{"compound": "orthorhombic titanyl chloride (TiOCl2)", "space_group": "Imm2", "method": "r2SCAN+rVV10", "volume [Å³ per atom]": 19}
{"compound": "Cu2S", "space_group": "P4212", "system": "no spin", "experiment": "Cu2S (P43212): volume 15.02 Å³/atom (diffraction)", "method": "r2SCAN+rVV10", "volume [Å³ per atom]": 16}
{"compound": "tetragonal CCr2LaSi2", "space_group": "P4/mmm", "method": "r²SCAN", "volume [Å³ per atom]": 15}
{"compound": "orthorhombic LuNi2P2Sc", "space_group": "Pmn21", "method": "r²SCAN", "volume [Å³ per atom]": 14}
{"compound": "MgAl2Si2", "space_group": "P-3m1", "method": "r²SCAN", "volume [Å³ per atom]": 19}
{"compound": "Li2Hg2O3", "space_group": "Cmcm", "method": "r²SCAN", "volume [Å³ per atom]": 15}
{"compound": "rhombohedral Eu2HP", "space_group": "R-3m", "method": "r²SCAN", "volume [Å³ per atom]": 23}
{"compound": "cubic barium selenite (BaSeO3)", "space_group": "Fm-3m", "method": "HSE06", "volume [Å³ per atom]": 26}
{"compound": "trigonal H3Mg2Rh10", "space_group": "P-3m1", "method": "r²SCAN", "volume [Å³ per atom]": 12}
{"compound": "rhombohedral CuLu2PS2", "space_group": "R3m", "method": "r²SCAN", "volume [Å³ per atom]": 20}
{"compound": "KMg2PS", "space_group": "I4mm", "method": "r²SCAN", "volume [Å³ per atom]": 25}
{"compound": "CsPSO6", "space_group": "P21/m", "method": "r2SCAN+rVV10", "volume [Å³ per atom]": 14}
{"compound": "lepidocrocite (iron oxyhydroxide)", "space_group": "Cmcm", "experiment": "volume 9.26 Å³/atom (diffraction)", "method": "r2SCAN+U", "volume [Å³ per atom]": 9}
{"compound": "tetragonal GdInPt2Y", "space_group": "P42/mnm", "method": "r²SCAN", "volume [Å³ per atom]": 22}
{"compound": "anticotunnite rubidium sulfide", "experiment": "Rb2S (Fm-3m): volume 37.31 Å³/atom (diffraction)", "method": "r2SCAN+rVV10", "volume [Å³ per atom]": 34}
{"compound": "rhombohedral Dy3S6Sc", "space_group": "R3", "method": "r²SCAN", "volume [Å³ per atom]": 24}
{"compound": "D022 Ni3V", "experiment": "volume 11.14 Å³/atom (diffraction)", "method": "GGA-PBE", "volume [Å³ per atom]": 11}
{"compound": "rhombohedral Cu3Te3Y", "space_group": "R-3", "method": "r2SCAN+rVV10", "volume [Å³ per atom]": 23}
{"compound": "orthorhombic Cl2Cs2I2Pd", "space_group": "Cmce", "method": "r2SCAN+rVV10", "volume [Å³ per atom]": 37}
{"compound": "cubic Ba2MoO6Zn", "space_group": "Fm-3m", "method": "r2SCAN+U", "volume [Å³ per atom]": 13}
{"compound": "LuPt", "space_group": "P63/mmc", "method": "GGA-PBE", "volume [Å³ per atom]": 23}
{"compound": "rhombohedral Cl3Pb", "space_group": "R-3", "method": "GGA-PBE", "volume [Å³ per atom]": 31}
{"compound": "IrSiP3H4", "space_group": "Cm", "method": "r²SCAN", "volume [Å³ per atom]": 12}
{"compound": "tetragonal Cs3I7Ni2", "space_group": "I4/mmm", "method": "r2SCAN+rVV10", "volume [Å³ per atom]": 38}
{"compound": "La2Ce3P4Te", "space_group": "R-3m", "method": "r²SCAN", "volume [Å³ per atom]": 28}
{"compound": "orthorhombic cadmium germanium nitride (CdGeN2)", "space_group": "Pna21", "method": "r2SCANh", "volume [Å³ per atom]": 13}
{"compound": "SrBe4CdAs4", "space_group": "P-3m1", "method": "HSE06", "volume [Å³ per atom]": 18}
{"compound": "hexagonal AlLaPt", "space_group": "P-6m2", "method": "r²SCAN", "volume [Å³ per atom]": 23}
{"compound": "tetragonal AlCuPd6", "space_group": "P4/mmm", "method": "r²SCAN", "volume [Å³ per atom]": 14}
{"compound": "cubic lanthanum trialuminide (LaAl3)", "space_group": "Pm-3m", "method": "r²SCAN", "volume [Å³ per atom]": 22}
{"compound": "TlI-type silver chloride", "experiment": "AgCl (Fm-3m): volume 21.33 Å³/atom (diffraction)", "method": "HSEsol", "volume [Å³ per atom]": 20}
{"compound": "rhombohedral Bi2Ni3S2", "space_group": "R-3m", "experiment": "Bi2Ni3S2 (C2/m): volume 18.28 Å³/atom (diffraction)", "method": "r2SCAN+rVV10", "volume [Å³ per atom]": 18}